Simulation summary

formula	space group	system	lab value	theory	remark	result
silver aluminum disulfide (AgAlS$_{2}$)	P3m1, No. 156	strained +1.12% in shear between [0001] and [11$\bar{2}$0]	unstrained AgAlS2 (chalcopyrite, I-42d): band gap = 3.13 eV	DSH	-	calculated VBM–CBM gap 3.0 eV
Ag1 Al2 Pd1	P4/mmm, No. 123	-	-	PET-OMat-S (machine-learned potential)	-	bulk modulus B 117 GPa
Ag2 K1 O3 P1 S1	Cm, No. 8	-	-	SevenNet-l3i5 (machine-learned potential)	-	average volume per atom 17 A^3/atom
Li1 O6 Ru1 Sb2	R3, No. 146	-	-	SevenNet-l3i5 (machine-learned potential)	doubtful: it relaxed to a cell whose proportions differ from the given one's by over 8%	ΔE$_{f}$ -1.3 eV per atom
C4 Ge1 Mo1 W2	P3m1, No. 156	-1% equibiaxial strain in (11$\bar{2}$0)	-	DFT-PBEsol	without LO-TO splitting	top zone-centre optical mode 745 1/cm
MgCdHg4Te6	P3m1	-	-	SevenNet-0 (machine-learned potential)	-	bulk modulus B 34 GPa
LaYOs2Ge2Si4	Amm2	-	-	DFT-PBEsol	-	ΔE$_{f}$ -0.6 eV per atom
Br6 K2 La1 Rb1	R3, No. 146	-	-	MACE-MPA-0+D3(BJ) (machine-learned potential)	-	ΔE$_{f}$ -2.1 eV per atom
RbAgS	P63/mmc	-	-	SCAN	-	ΔE$_{f}$ -0.8 eV per atom
Co3 Ga3 Mn3 Nb1 Ta2	Imm2, No. 44	-	-	DFT-PBEsol	-	average nearest-neighbor distance around Nb (CN = 8) 2.545 Å
Sr2Mo4Si3GeC2	I4mm	-	-	DFT-PBEsol	-	aggregate compressional wave velocity V$_{P}$ 6.730 km s⁻¹; transverse acoustic velocity v$_{T}$ in polycrystalline form 3.976 km s⁻¹; elastic Debye temperature θ$_{D}$ 516.8 K
alpha-titanium	-	-2.4% equibiaxial strain in (10$\bar{1}$0)	-	vdW-DF	without LO-TO splitting	top zone-centre optical mode 211 1/cm
Ca1 Pt3 Si1	I4mm, No. 107	-	-	r²SCAN+SOC	-	density of states within about 0.2 eV of the Fermi energy 0.235 states/eV per atom
gallium sesquisulfide (Ga$_{2}$S$_{3}$)	I4$_{1}$md, No. 109	-	Ga2S3 (Cc): band gap = 3.2 eV	TASK	-	calculated min. direct gap 4.042 eV
BaZnIn3	I-4m2	-	-	PET-MAD-S 1.6 (machine-learned potential)	without LO-TO splitting	top zone-centre optical mode 155 1/cm
As1 Hg1 I3 Zn2	Pm, No. 6	(010) in-plane biaxial strain of +2.4%, no out-of-plane cell relaxation	-	DFT-PBEsol	-	strain energy 4.420 meV atom⁻¹; average in-plane stress (tensile positive) 0.825 GPa
chalcopyrite silver gallium ditelluride	-	-	volume = 29.51 Å³/atom (diffraction)	PET-OMAD-S+D3(BJ) (machine-learned potential)	-	average volume per atom 29 A^3/atom
L12 Mn3Ge	Pm-3m	-	Mn3Ge (D0_22, I4/mmm): saturation moment per atom = 0.23 μB (298 K, composition Mn3.4Ge)	DFT-r2SCAN	-	magnetic moment 2.3 μB/atom
monoclinic indium orthoniobate	-	under 2 GPa pressure	-	HSE06+BSE	-	lowest direct exciton binding energy 0.547 eV; optical gap (lowest bright exciton) 4.569 eV; n at 589 nm including e–h interaction 2.300
ε-FeSi-type nickel monosilicide	-	uniaxially strained by +2.4% along [001], zero transverse strain	NiSi (Pnma): highest zone-centre phonon = 398 cm⁻¹ (film, Raman scattering at room temperature)	DFT-HSE06	without LO-TO splitting	top zone-centre optical mode 370 1/cm
Y2Mn2CoNiGe4	C222	-	-	DFT-PBEsol	-	aggregate compressional wave velocity V$_{P}$ 5.187 km s⁻¹; transverse acoustic velocity v$_{T}$ in polycrystalline form 2.831 km s⁻¹; elastic Debye temperature θ$_{D}$ 373.6 K
Pt1 Y3 Zn2	P$\bar{3}$m1, No. 164	-	-	DFT-PBEsol	-	density of states within about 0.2 eV of the Fermi energy 0.590 states/eV per atom; Voigt–Reuss–Hill shear modulus 38.18 GPa; VRH Young's modulus 99.55 GPa; stiffness matrix element C11 141.6 GPa; stiffness matrix element C12 61.88 GPa; stiffness matrix element C13 52.62 GPa
lead titanium oxide (PbTiO$_{3}$)	P2$_{1}$/m, No. 11	(100) in-plane biaxial strain of +3%, no out-of-plane cell relaxation	unstrained PbTiO3 (tetragonal perovskite, P4mm): static permittivity = 200 (298 K)	DFT-PBEsol	-	low-frequency dielectric constant 31
Al6 As3 P2 Sb1	P3m1, No. 156	-	-	PET-MAD-S 1.6 (machine-learned potential)	without LO-TO splitting	top zone-centre optical mode 448 1/cm
S1 Se3 Te3 Y4	C2, No. 5	-	-	TM	-	calculated VBM–CBM gap 1.4 eV
Au1 Cu1 I4 Rb1 Tl1	C2, No. 5	+1% [100] uniaxial strain	-	r²SCAN+D3(BJ)	-	strain energy 0.313 meV atom⁻¹; applied uniaxial stress (σ > 0 for tension) 0.258 GPa
Fe4SbAs	Imma	-	-	DFT-HSE06	-	ΔE$_{f}$ 0.0 eV per atom
sodium tetrathioarsenate (Na$_{3}$AsS$_{4}$)	Pmn2$_{1}$, No. 31	-	-	DFT-HSE06	-	ΔE$_{f}$ -0.8 eV per atom
La3 Lu1 Na4 O4	I4mm, No. 107	-	-	DFT-r2SCAN	-	ΔE$_{f}$ -2.0 eV per atom
Mo1 S1 Se1	Cm, No. 8	+1.5% equibiaxial strain in (100)	-	rVV10	-	min. optical phonon freq. at Γ (imag. as negative) 111.9 1/cm
Ca1 Mg1 S2	P4/mmm, No. 123	-	-	RPA@r²SCAN	-	ΔE$_{f}$ -2.1 eV per atom
half-Heusler MgPdSb	-	-	-	DFT-PBEsol	-	room-temperature resistivity 10 μΩ-cm